Computed values

Crystal & Space group & System & Theory & Remark & Result & experiment \\
\hline
MoReSe$_{4}$ & - & 2D sheet, on the lattice of MoReS4 & DFT-LDA & - & electronic density of states near the Fermi level (within about 0.2 eV) 0.374 states/eV per atom & - \\
C & No. 148 & - & PBE0@PBE & - & calculated direct gap E$_{g}$,dir 6.744 eV & C (diamond, Fd-3m): smallest direct gap = 7.3 eV (Γ25'v to Γ15c) \\
TaW$_{3}$ & No. 166 & - & DFT (PBE) & doubtful: it includes the strain energy of another functional's geometry & formation energy 0.4 eV per atom & - \\
zinc-blende AlP & F-43m & +2% biaxial strain in the (111) plane & HSE06@PBE & - & calculated energy gap 2.2 eV & unstrained AlP (F-43m): band gap = 2.45 eV (300 K, indirect absorption edge) \\
gamma-CuI & - & - & DFT (PBE) & - & volume per atom 28 Å³ per atom & volume = 27.74 Å³/atom (diffraction) \\
Pt$_{3}$Fe & No. 221 & on the lattice of Ni3Fe & DFT-LDA & - & calculated energy gap 0.0 eV & - \\
NbWS4 & P-6m2 & - & DFT-LDA & - & electronic density of states near the Fermi level (within about 0.2 eV) 0.410 states/eV per atom & - \\
cubic BaZrO$_{3}$ & No. 221 & - & DFT (PBE) & - & volume per atom 15 Å³ per atom & volume = 14.73 Å³/atom (diffraction) \\
NiCuAl & No. 216 & on the lattice of PtCuAl & DFT (PBE) & - & electronic density of states near the Fermi level (within about 0.2 eV) 0.629 states/eV per atom; Fermi-surface average of v$_{F}$ 6.381 10⁵ m/s; maximum local spin moment 0.000 μB & - \\
LaLuTa$_{2}$O$_{8}$ & No. 3 & - & SCAN & - & calculated energy gap 4.5 eV & - \\
Fe$_{3}$Co$_{3}$Ni$_{2}$ & No. 47 & at 6 GPa & MEAM (force field) & - & volume per atom 11 Å³ per atom & - \\
In$_{2}$Ga$_{2}$As$_{3}$Sb & No. 6 & +3% biaxial strain in the (001) plane & PBEsol+D3(BJ) & - & ΔE vs. the undeformed cell 16.44 meV per atom; average in-plane stress (tensile positive) 3.305 GPa & - \\